First-principles data

## BeGa (space group P-6m2), at 8 GPa
LDA results
lattice parameter a: 2.719 Å
lattice parameter c: 3.635 Å
mass per unit volume: 5.619 g/cm³
mean nearest-neighbour distance: 2.402 Å
⟨dNN⟩ (Ga site, 12-fold coordination): 2.560 Å

## PtIrW2 (space group Pmm2)
r2SCAN results
lattice parameter a: 2.759 Å
unit cell dimension b: 4.471 Å
lattice parameter c: 4.896 Å
mass per unit volume: 20.75 g/cm³
mean nearest-neighbour distance: 2.742 Å
smallest first-neighbour distance of iridium: 2.741 Å

## niobium dioxide (space group I41/a), -2.4% axial strain in the [001] direction
r2SCAN results
lattice parameter a: 9.767 Å
lattice parameter c: 5.848 Å
mass per unit volume: 5.948 g/cm³
mean nearest-neighbour distance: 1.956 Å
smallest first-neighbour distance of oxygen: 1.930 Å
longest O–neighbour distance in the first coordination sphere: 2.157 Å
measured: unstrained NbO2 (tetragonal, I41/a): density 5.9 g/cm³ (theoretical density)

## Mo4Se7Te (space group Cm)
r²SCAN+D3(BJ) results
lattice parameter a: 27.00 Å
unit cell dimension b: 3.330 Å
lattice parameter c: 5.763 Å
mass per unit volume: 6.980 g/cm³
mean nearest-neighbour distance: 2.542 Å
β (conventional cell): 102.3 degrees

## Na4H3F (space group Pm-3m)
PBEsol results
lattice parameter a: 4.746 Å
mass per unit volume: 1.771 g/cm³
mean nearest-neighbour distance: 2.373 Å
smallest first-neighbour distance of hydrogen: 2.373 Å
longest H–neighbour distance in the first coordination sphere: 2.373 Å

## Ru2Cu3NaS6 (space group C2/m)
PBE results
lattice parameter a: 6.371 Å
unit cell dimension b: 11.02 Å
lattice parameter c: 7.276 Å
mass per unit volume: 4.198 g/cm³
mean nearest-neighbour distance: 2.236 Å
β (conventional cell): 109.6 degrees

## Sn2ZnGeO4 (space group Cm), (100)-plane biaxial strain: +2.4%
PBE results
lattice parameter a: 5.484 Å
unit cell dimension b: 5.590 Å
lattice parameter c: 9.653 Å
mass per unit volume: 5.105 g/cm³
mean nearest-neighbour distance: 2.062 Å
smallest first-neighbour distance of zinc: 2.073 Å

## Ni2Pt2SiGe3 (space group Pm)
PBEsol results
lattice parameter a: 5.439 Å
unit cell dimension b: 3.557 Å
lattice parameter c: 5.940 Å
mass per unit volume: 10.89 g/cm³
mean nearest-neighbour distance: 2.364 Å
β (conventional cell): 90.19 degrees

## FeB-type titanium monosilicide, (001)-plane biaxial strain: +3%
PBEsol results
lattice parameter a: 6.648 Å
unit cell dimension b: 3.730 Å
lattice parameter c: 4.890 Å
mass per unit volume: 4.160 g/cm³
mean nearest-neighbour distance: 2.488 Å
smallest first-neighbour distance of silicon: 2.429 Å
measured: TiSi (Pnma): a = 6.55, b = 3.64, c = 4.99 Å (published cell of synthetic TiSi, on the paper's own axes); unstrained TiSi (Pnma): density 4.32 g/cm³ (X-ray)

## PdNiAu2Sn4 (space group P-3m1), +1.2% biaxial strain in the (0001) plane
PBEsol results
lattice parameter a: 4.178 Å
lattice parameter c: 10.72 Å
mass per unit volume: 10.59 g/cm³
mean nearest-neighbour distance: 2.661 Å
smallest first-neighbour distance of tin: 2.653 Å
longest Sn–neighbour distance in the first coordination sphere: 2.831 Å

## RbNaO (space group P4/nmm)
PBEsol results
lattice parameter a: 4.560 Å
lattice parameter c: 6.422 Å
mass per unit volume: 3.095 g/cm³
mean nearest-neighbour distance: 2.341 Å

## CoAs6Te2 (space group P-62m)
LDA results
lattice parameter a: 7.589 Å
lattice parameter c: 3.659 Å
mass per unit volume: 6.948 g/cm³
mean nearest-neighbour distance: 2.614 Å

## wurtzite indium nitride (space group P63mc)
PBE results
lattice parameter a: 3.583 Å
lattice parameter c: 5.791 Å
mass per unit volume: 6.647 g/cm³
mean nearest-neighbour distance: 2.184 Å
measured: a = 3.545 Å (300 K), density 6.88 g/cm³ (hexagonal, 298 K)

## Co3Pd (space group Imm2), no spin
PBEsol results
lattice parameter a: 2.545 Å
unit cell dimension b: 8.162 Å
lattice parameter c: 4.337 Å
mass per unit volume: 10.44 g/cm³
mean nearest-neighbour distance: 2.461 Å

## manganese thiogallate (space group I-4), ferromagnetic order
PBEsol results
lattice parameter a: 5.363 Å
lattice parameter c: 10.32 Å
mass per unit volume: 3.610 g/cm³
mean nearest-neighbour distance: 2.315 Å
measured: MnGa2S4 (I-4): a = 5.46 Å (single crystal, X-ray diffraction); MnGa2S4 (α, C2/c): density 3.6 g/cm³ (X-ray density)

## VTaTe8 (space group P422)
PBE results
lattice parameter a: 6.572 Å
lattice parameter c: 6.907 Å
mass per unit volume: 6.974 g/cm³
mean nearest-neighbour distance: 2.844 Å
smallest first-neighbour distance of tellurium: 2.839 Å
longest Te–neighbour distance in the first coordination sphere: 3.230 Å